DFT results

We ran WC on orthorhombic TaP (Cmcm, no. 63) and found that its spectral reflectance at 589 nm is 52.54 %, its refractive index at 589 nm is 3.485, its extinction coefficient at 589 nm is 3.042, its refractive index at 193 nm is 2.228 and its extinction coefficient at 193 nm is 2.518.
We ran SevenNet-0 (machine-learned potential) on cubic SnBa6O8 (Fm-3m, no. 225) and found that its polycrystalline longitudinal elastic wave velocity vl is 4.568 km s⁻¹, its polycrystalline transverse sound velocity is 2.540 km s⁻¹ and its ΘD (elastic) is 303.0 K.
When rhombohedral ordered Mg0.4Zn0.6S0.2Se0.8 (R3m, no. 160) (+3% biaxial strain parallel to (10-10)) is calculated with PBEsol, the CBM effective mass is 0.13 m0.
When tetragonal CdPb4S3Se2 (I4/mmm, no. 139) (uniaxial strain ε = +2.4% along [001]) is calculated with HSEsol, the computed minimum direct band gap is 1.041 eV.
We ran PET-MAD-S 1.6 (machine-learned potential) on rhombohedral Mg2Hf2C (R-3m, no. 166) and found that its average volume per atom is 19.9 Å³ per atom.
When monoclinic FeSbTe (P2_1/c, no. 14) (uniaxial strain ε = +2.25% along [100]) is calculated with HSE06, the longest Fe bond length in the first coordination shell is 2.629 Å and the average Poisson strain is -0.420 %.
When orthorhombic Tl2SbBi (Ima2, no. 46) is calculated with r2SCAN, the D(E) averaged from about 0.4 eV below to about 0.4 eV above EF is 0.184 states/eV per atom and the ΔE relative to the P-4m2 configuration is 0.321 meV/atom.
When monoclinic SnZrHfS3Se3 (Cm, no. 8) is calculated with HSE06+D3(BJ), the E_onset (α = 10 μm⁻¹) is 2.112 eV, the spectral reflectance at 589 nm is 34.18 %, the refractive index at 589 nm is 3.757, the refractive index at 193 nm is 2.613 and the extinction coefficient at 193 nm is 2.090.
When triclinic C5H5N3O (P-1, no. 2) (under 6 GPa pressure) is calculated with MACE-MPA-0+D3(BJ) (machine-learned potential), the average volume per atom is 8.0 Å³ per atom. Experimentally, C5H5N3O (P-1) at ambient pressure has a volume of 9.62 Å³/atom (122 K, diffraction).
When tetragonal Mn2Sr2OSe2F2 (I4/mmm, no. 139) (antiferromagnetic order between adjacent (101) planes) is calculated with HSE06, the total magnetic moment per atom is 0.00 μ_B/atom.
We ran DD-r2SCANH on monoclinic Pb2SiS4 (P2_1/m, no. 11) and found that its computed electronic band gap is 2.78 eV.
We ran SevenNet-0 (machine-learned potential) on rhombohedral Co3VSe6 (R-3, no. 148) and found that its incompressibility is 65 GPa.